Ge₂NiPd (No. 31), (100) slab, 5.3 Å film / PBE / E_vac − E_F 4.35 eV
rock-salt CdTe (Fm-3m) / PBE (remark: doubtful) / mean density of states in a window of roughly ±0.4 eV centred on E_F 0.378 states/eV per atom
AlInN₃Sc (No. 156), Zn-for-Al substitution (ZnAl), 1 in 4 / r2SCAN / theoretical maximum bandgap in the neighbourhood of the Fermi energy 1.873 eV / theoretical HOMO-LUMO gap 0.000 eV
Hf₂N₈Sn₃Zr (No. 12) / PBE / volume per atom 13.7 Å^3/atom
AlAs₃GaIn (No. 44), (010) slab, 8.2 Å film / r2SCAN (remark: doubtful: it includes the strain energy of another functional's geometry) / surface energy 0.69 J/m^2
CN₂Ta₃ (No. 8), (010) slab, 5.9 Å film / PBEsol / mean density of states in a window of roughly ±0.2 eV centred on E_F 0.603 states/eV per atom
In2AsP (P3m1) / PBE / volume per atom 28.0 Å^3/atom
C₅NNb₃Ta₃ (No. 5) / r2SCAN (remark: doubtful: it includes the strain energy of another functional's geometry) / enthalpy of mixing ΔH_mix from the C2 end members TaNbN₂ and TaNbC₂ -21.41 meV atom⁻¹
Ge₂Si₂TaTi (No. 22), (110) slab, 4.2 Å film / r2SCAN / mean density of states in a window of roughly ±0.2 eV centred on E_F 0.399 states/eV per atom
PbS₂Sn (No. 166), (112̄0) slab, 8.4 Å film / HSEsol / ionization potential (IP) 5.00 eV
ordered GeS₀.₅Se₀.₅ (No. 26), 2D form, 1 layer / LDA / electron affinity 3.62 eV
3R-MoS2 (R3m) / PET-OMat-S+D3(BJ) (machine-learned potential) / volume per atom 17.5 Å^3/atom [expt.: volume = 17.68 Å³/atom (diffraction)]
HfLi₇NaO₆ (No. 1) / SevenNet-0 (machine-learned potential) / modulus of rigidity (Hill average) 41.69 GPa / VRH Young's modulus 105.0 GPa / highest Γ-point phonon frequency of the simulation cell 648.1 1/cm / enthalpy of mixing ΔH_mix from the R3̄ end members Li₈HfO₆ and Na₈HfO₆ 29.94 meV atom⁻¹ / Voigt-Reuss-Hill Poisson ratio ν_VRH 0.259 / longitudinal wave speed c_L in a polycrystal 5.714 km s⁻¹
rutile O₂Ti, (001) slab, 5.9 Å film / PET-OMat-S (machine-learned potential) / surface energy 0.88 J/m^2 [expt.: O2Ti (rutile, P42/mnm): mean surface energy = 2.2 J/m² (anhydrous surface)]
ordered PtS₀.₅TeSe₀.₅ (No. 156), I-for-S substitution (IS), 1 in 4 / r²SCAN+rVV10 / mean density of states in a window of roughly ±0.4 eV centred on E_F 0.320 states/eV per atom
LiHS (Ama2), Pb substituting for Li, 1 in 16 / PBEsol / substitution energy E_sub 3.46 eV
ordered Mg₀.₇₅Cd₀.₂₅O (No. 12) / PBE / shortest interatomic distance 2.091 Å
BiCaFZn (No. 129), neutral interstitial H (Hᵢ), 32-atom cell / LDA / theoretical maximum bandgap in the neighbourhood of the Fermi energy 0.212 eV / theoretical HOMO-LUMO gap 0.000 eV
Pb₇S₆Se (No. 12), (100) slab, 8.6 Å film / PBEsol (remark: doubtful: it includes the strain energy of another functional's geometry) / surface energy 0.47 J/m^2
ordered Ba₀.₅Sr₀.₅TiO₃ (No. 6) / HSE06 / theoretical maximum bandgap in the neighbourhood of the Fermi energy 3.257 eV / theoretical HOMO-LUMO gap 3.257 eV [expt.: Ba0.5Sr0.5TiO3 (alloy, Pm-3m): optical gap = 3.96 eV (film)]
Bi₂LaPb (No. 123) / PBEsol / bulk modulus B_0 56 GPa
C40 MoSi₂ / HSE06 / theoretical E_g 0.57 eV
B₄Ir₆LaTh (No. 191) / PET-MAD-S 1.6 (machine-learned potential) / highest Γ-point phonon frequency of the simulation cell 670.3 1/cm / enthalpy of mixing ΔH_mix from the P6/mmm end members ThIr₃B₂ and LaIr₃B₂ -2.578 meV atom⁻¹
WSSe (Cm) / r²SCAN+rVV10 (remark: doubtful) / average electron effective mass 0.53 m_e